We ran r²SCANh on Li2O (Fm-3m) and found that its cell parameter a is 4.559 Å. Experiment gives it a = 4.63 Å (cF12). When RhSn$_{2}$ (I4/mcm) is calculated with GGA-PBE, the cell parameter a is 6.494 Å and the c is 5.763 Å. As measured, it has a = 6.412, c = 5.655 Å (high-temperature form, CuAl2 type (C16), X-ray diffraction). We ran r²SCAN+D4 on HfGeO4 (I41/a) and found that its cell parameter a is 4.847 Å and its c is 10.494 Å. As measured, it has a = 4.862, c = 10.497 Å. When potassium trihydrogen selenite (Pbcn) is calculated with GGA-PBE, the cell parameter a is 16.558 Å, the b lattice parameter is 6.569 Å and the c is 6.570 Å. We ran MS2 on zinc-blende InAs (F-43m) and found that its cell parameter a is 6.095 Å. Experiment gives InAs (F-43m) a = 6.06 Å (cubic). When CMgNi$_{3}$ (Pm-3m) is calculated with rVV10, the cell parameter a is 3.839 Å. In the lab, it shows a = 3.811 Å (cubic antiperovskite). We ran BLYP on Cs$_{2}$HgSe$_{8}$Sn$_{3}$ (P2$_{1}$2$_{1}$2$_{1}$) (remark: it relaxed far from the starting structure) and found that its cell parameter a is 8.432 Å, its b lattice parameter is 14.783 Å and its c is 19.853 Å. In the lab, it shows a = 7.92, b = 12.666, c = 18.538 Å (293 K, diffraction, on the paper's own axes). When sodium triborate (P2$_{1}$/c) is calculated with vdW-DF-cx, the cell parameter a is 8.943 Å, the b lattice parameter is 11.128 Å, the c is 12.158 Å and the unit-cell angle β is 89.87 degrees.